Calculated properties

| crystal | space group | case | experiment | theory | remark | calculated E_gap [eV] |
|---|---|---|---|---|---|---|
| chalcopyrite AgGaSe2 | I-42d | - | band gap 1.81 eV (298 K, direct) | r²SCAN0 | - | 2.28 |
| diamond cubic Si | Fd-3m | - | band gap 1.17 eV (diamond cubic, 0 K, literature experimental gap versus temperature) | DFT (LDA) | - | 0.53 |
| LiCuBr2 | P-4m2 | two-dimensional structure, 1-layer | - | PBE+D3(BJ) | - | 2.44 |
| L12 MnPt3 | Pm-3m | (111) surface, 11.2 Å film | - | DFT-r2SCAN | - | 0.00 |
| Ca2PbSnO6 | C2/m | - | - | DFT (LDA) | - | 0.84 |
| wurtzite CdTe | P63mc | (11-20) surface, 4.7 Å film | CdTe (P63mc): band gap 1.47 eV (film, UV-Vis absorption) | GLLB-SC | - | 3.74 |
| MnCoFe4O8 | F-43m | - | - | DFT-PBE | - | 0.00 |
| ordered In0.5Ga0.5Se0.5Te0.5 | R3m | two-dimensional structure, 2 layers thick | - | HSE06@PBE | - | 1.71 |
| ordered Al0.3In0.5Ga0.2As | Pm | - | - | DFT-PBE | - | 0.16 |
| Ga2AlPAs2 | P3m1 | (11-20) surface, slab thickness = 7.9 Å | - | DFT (LDA) | - | 1.04 |
| Sb2S3 | Pnma | - | band gap 1.7 eV (0 K) | PBE0@PBE | - | 2.34 |
| IrPtSi2 | P2_1/m | - | - | DFT (LDA) | - | 0.00 |
| Pb4SnSeTe4 | R3m | - | - | SCAN | - | 0.70 |
| 4H-SiC | P63mc | (10-10) surface, 5.3 Å film, hydrogen-capped | bulk SiC (4H, P63mc): band gap 3.26 eV (below 5 K) | PBE+D4 | - | 3.39 |
| BiSbS3 | C2/m | two-dimensional structure, 2 layers thick | - | PBE+D3(BJ) | - | 0.84 |
| Th2CeO6 | Immm | - | - | DFT-PBEsol | - | 1.96 |
| 1T-SnSe2 | - | two-dimensional structure, 4 layers thick | SnSe2 (P-3m1): band gap 1.0 eV (n-type) | DFT (LDA) | - | 0.44 |
| Cr | Im-3m | (110) surface, slab thickness = 8.0 Å | bulk Cr (Im-3m): band gap 0 eV (a metal, no gap) | DFT-PBE | doubtful | 0.00 |
| C | Fd-3m | (110) surface, 13.8-Å-thick slab passivated with hydrogen | bulk C (diamond, Fd-3m): band gap 5.4 eV (298 K) | DFT-PBEsol | - | 2.03 |
| ZrSc3InGa | P3m1 | - | - | DFT-PBE | - | 0.00 |
| Tl2InSbS4 | I-42m | - | - | AM05 | - | 0.61 |
| Hf3Sb | P6_3/mmc | (0001) surface, slab thickness = 10.3 Å | - | DFT-r2SCAN | - | 0.00 |
| Sr3P4 | Fdd2 | (010) surface, slab thickness = 8.6 Å | - | HSE06@PBE | - | 1.69 |
| ordered YSc1.5Al1.5N4 | Pmm2 | - | - | r²SCANh | - | 1.58 |
| rutile GeO2 | - | - | band gap 4.68 eV (rutile) | HSE06@PBE | - | 3.54 |
| HfSSe | P3m1 | two-dimensional structure, 3 layers thick | - | HSE06@PBE | - | 1.42 |
| CrNbO4 | I-4m2 | - | CrNbO4 (alloy, P42/mnm): band gap 2.39 eV (UV-vis diffuse reflectance) | DFT-PBE | - | 0.00 |
| CoFe | P-6m2 | (11-20) surface, 6.2 Å film | bulk CoFe (phase not stated): band gap 0 eV (metallic, no gap) | DFT-r2SCAN | - | 0.00 |
| LiInO2 | I4_1/amd | (001) surface, slab thickness = 9.5 Å | bulk LiInO2 (tetragonal, I41/amd): band gap 4.0 eV (powder, UV-vis diffuse reflectance) | PBE+D3(BJ) | - | 1.05 |
| TiW4 | C2/m | (100) surface, slab thickness = 6.4 Å | - | DFT-PBEsol | - | 0.00 |
| TlAlF4 | P4/mmm | - | - | SCAN | - | 4.62 |
| AlBN2 | P3m1 | - | - | DFT-PBE | - | 4.31 |